First-principles data

In experiments on K2MoO4 (C2/m), the volume is 18.21 Å³/atom (diffraction). According to r2SCAN, K2MoO4 (Pnma) has an atomic volume of 18.8 Å3/atom. At the r2SCAN level, NaHoTi2O6 (Pmc2_1) shows an atomic volume of 11.0 Å3/atom. According to r2SCAN, NaCu4S4 (P-3m1) has an atomic volume of 16.8 Å3/atom. In experiments on MgHg2 (I4/mmm), the volume is 21.60 Å³/atom (diffraction). According to r2SCAN, MgHg2 (I4/mmm) has an atomic volume of 21.7 Å3/atom. According to r2SCAN+rVV10, PdTe3Se2 (P-3m1) has an atomic volume of 25.0 Å3/atom. At the HSE06+D3 level, K4H3Cl (Pm-3m) shows an atomic volume of 24.8 Å3/atom. According to r2SCAN, KTaMoO6 (Pm) has an atomic volume of 13.4 Å3/atom. At the r2SCAN level, SrCu4P3 (P4/mmm) shows an atomic volume of 15.3 Å3/atom. According to PBEsol, La2C2I (P3_121) has an atomic volume of 22.9 Å3/atom. According to r2SCAN+rVV10, La3Th (P2_1/m) has an atomic volume of 34.7 Å3/atom. At the r2SCAN level, Rb4Ta3SbO12 (C2) shows an atomic volume of 16.7 Å3/atom. According to r2SCAN, NaHf3N4 (R-3m) has an atomic volume of 12.3 Å3/atom. At the r2SCAN+rVV10 level, AgSbP2S6 (P2_1) shows an atomic volume of 21.9 Å3/atom. At the r2SCAN level, PbSiF6 (R-3m) shows an atomic volume of 12.1 Å3/atom. Measurements on CuS (P63/mmc) find a volume of 17.04 Å³/atom (diffraction). According to PBEsol, CuS (P-6m2) has an atomic volume of 16.3 Å3/atom. At the r2SCAN level, K2NiF4-type Rb2ZnF4 shows an atomic volume of 16.7 Å3/atom. As measured, Rb4Zr3Se14 (C2/c) has a volume of 29.84 Å³/atom (153 K, diffraction). According to r2SCAN+rVV10, Rb4Zr3Se14 (C2/c) has an atomic volume of 29.9 Å3/atom. Experiment gives CsAsSe2 (Pbca) a volume of 34.04 Å³/atom (diffraction). At the r2SCAN+rVV10 level, CsAsSe2 (P2_1/c) shows an atomic volume of 36.2 Å3/atom. According to optB86b-vdW, ordered PtTe0.5Se0.5 (R3m) has an atomic volume of 21.4 Å3/atom. According to HSE06+D3, SrSeS (Ima2) has an atomic volume of 24.5 Å3/atom. According to r2SCAN+D4, AlHTe2 (Pm) has an atomic volume of 27.9 Å3/atom. According to r2SCAN+rVV10, Mg2GePBr5 (P3m1) has an atomic volume of 26.1 Å3/atom. At the r2SCAN level, Ni3N (R-3c) shows an atomic volume of 9.7 Å3/atom. Experiment gives HfO2 (P21/c) a volume of 11.53 Å³/atom (diffraction). According to r2SCAN, HfO2 (Pnma) has an atomic volume of 11.1 Å3/atom. According to r2SCAN+rVV10, Cs3TaTe4 (I-43m) has an atomic volume of 46.8 Å3/atom. According to r2SCAN+rVV10, GeSb (P-3m1) has an atomic volume of 23.9 Å3/atom. Experiment gives NaBeAs (P63/mmc) a volume of 18.85 Å³/atom (diffraction). At the HSE06 level, NaBeAs (P6_3/mmc) shows an atomic volume of 18.7 Å3/atom. According to r2SCAN+D4, LaIO4 (Pc) has an atomic volume of 15.4 Å3/atom. Experiment gives CsSb (P212121) a volume of 46.16 Å³/atom (diffraction). At the r2SCAN+rVV10 level, CsSb (P2_12_12_1) shows an atomic volume of 46.3 Å3/atom. At the r2SCAN+rVV10 level, Au3NbSe4 (P-43m) shows an atomic volume of 27.0 Å3/atom. At the PBE level, Sr6O3N2 (C2/m) shows an atomic volume of 20.9 Å3/atom. At the r2SCAN level, NbH (Cmme) shows an atomic volume of 10.4 Å3/atom.